Computed values

formula  symmetry  case  expt.  theory  remark  result
tetragonal CuAlCl$_4$  I$\bar{4}$, No. 82  -  -  r²SCAN  without LO-TO splitting  highest optical phonon frequency at Γ 475 cm-1
rhombohedral CaSc$_2$TiO$_6$  R$\bar{3}$, No. 148  -  -  HSE  without LO-TO splitting  highest optical phonon frequency at Γ 657 cm-1
CaCu2SiS4  I-42m  -  -  MACE-MPA-0 (machine-learned potential)  -  lowest optical phonon frequency at Γ (imaginary shown as negative) 67.52 cm-1
TiPdGe  P-62m  -  volume 15.52 Å³/atom (293 K, diffraction)  MS-PBEl  -  volume per atom 15 Å³ per atom
tetragonal Na$_2$MgGeTe$_4$  I$\bar{4}$2m, No. 121  -  -  PET-OMAD-S (machine-learned potential)  -  E$_{form}$ -0.6 eV atom⁻¹
monoclinic K$_2$CdBr$_3$Cl  Cm, No. 8  -  -  r²SCAN  doubtful  harmonic mean of the directional hole effective masses 1.351 m_e
Y2NiIn  P4/mmm  -  -  HISS  doubtful  average v$_F$ 7.133 10⁵ m/s
tetragonal AgCu$_2$Pt  I$\bar{4}$m2, No. 119  -  -  PET-OMat-S (machine-learned potential)  -  bulk modulus B 148 GPa
ZrRhSb  F-43m  -  -  GGA-PBEsol  doubtful  average high-frequency dielectric constant 16.33; static refractive index n(0) averaged over directions 4.041
YFe2Ga2C  P4/mmm  -  -  GGA-PBEsol  -  volume per atom 13 Å³ per atom
scheelite-type ScVO$_4$  -  under biaxial strain of -1.5% in the (001) plane  unstrained ScVO4 (I41/amd): optical gap 3.49 eV (77 K, lowest band of the luminescence excitation spectrum)  evGW0@r²SCAN  -  calculated energy band gap 4.6 eV
tetragonal InGa$_3$P$_2$Sb$_2$  P$\bar{4}$m2, No. 115  -  -  r²SCAN  -  calculated direct gap E$_g$,dir 0.398 eV
Sr2SnS3  C2/c  -  -  PET-OMAD-S (machine-learned potential)  -  volume per atom 26 Å³ per atom
trigonal LiSnAs  P3m1, No. 156  same cell size and shape as LiSnP  -  r²SCAN  -  calculated energy band gap 0.3 eV
monoclinic BaAgBiSeS$_2$  Pm, No. 6  -  -  HSE  -  maximum zone-centre phonon frequency ω$_{max}$ of the modelled cell 244.8 cm-1; mixing energy relative to BaAgBiSe$_3$ and BaAgBiS$_3$ in the P21/m structure 12.16 meV per atom
monoclinic SrZrAs$_2$O$_8$  C2/m, No. 12  -  -  r²SCAN  -  a-axis lattice constant 8.453 Å; lattice parameter b 5.604 Å; c-axis lattice parameter 7.601 Å; ρ 4.215 g/cm^3; mean nearest-neighbor separation 1.782 Å; β (conventional cell) 92.16 °